Calculated properties

ordered Ge0.75Si0.25 (space group No. 186) by HSE06@PBE (remark: doubtful: the step to a band edge, which was taken from another method's bands, may not hold here) → theoretical VBM–CBM gap 0.75 eV
WSSe (space group R3m), sheet, 2 layers by PBE+D3(BJ) → theoretical VBM–CBM gap 0.97 eV; vs measured: WSSe (R3m): optical gap 1.77 eV (film, 1 layer, 295 K, micro-photoluminescence peak)